Task: estimate the WC result for sphalerite (ZnS).
Answer: theoretical energy gap 1.98 eV
In experiments on it, the band gap is 3.68 eV (cubic, 298 K).

Q: What does AM05 give for tetragonal LiYS2 (I41/amd, #141)?
A: The theoretical energy gap is 1.78 eV.

Q: What does HISS give for ScNi4Cu (F-43m) (at 2 GPa)?
A: The theoretical energy gap is 0.00 eV.

Q: What does r2SCAN+SOC give for tetragonal KRb3Sr4BiAs3 (I4mm, #107)?
A: The theoretical energy gap is 1.04 eV.

Task: estimate the GGA-PBEsol result for tetragonal Mg2BeHgTe4 (P-42m, #111).
Answer: theoretical energy gap 0.97 eV

Task: estimate the OFR2 result for rock-salt ZrN (Fm-3m, #225) (biaxial ε∥ = -1.6%, (110) plane).
Answer: theoretical energy gap 0.00 eV
As measured, unstrained ZrN (Fm-3m) has a band gap of 0 eV (a metal, no gap).

Task: estimate the PBEsol+D3(BJ) result for In3BP4 (Pmm2).
Answer: theoretical energy gap 0.36 eV

Q: What does GGA-PBEsol give for monoclinic SnHfSi2O8 (P2/m, #10)?
A: The theoretical energy gap is 1.99 eV.

Q: What does WC give for K2PtS2 (Immm)?
A: The theoretical energy gap is 1.10 eV.

Task: estimate the rev-vdW-DF2 result for 3R-WS2 (R3m) (+1.2% uniaxial strain along [1-100]).
Answer: theoretical energy gap 0.97 eV
As measured, unstrained WS2 (3R, R3m) has an optical gap of 2.07 eV.

Task: estimate the HSE06 hybrid DFT result for monoclinic In4NSb2As (Pm, #6).
Answer: theoretical energy gap 0.00 eV

Q: What does r2SCAN meta-GGA give for corundum-type In2O3 (R-3c) (-0.75% biaxial strain in the (11-20) plane)?
A: The theoretical energy gap is 1.84 eV.
As measured, unstrained In2O3 (corundum (α), R-3c) has an optical gap of 3.7 eV.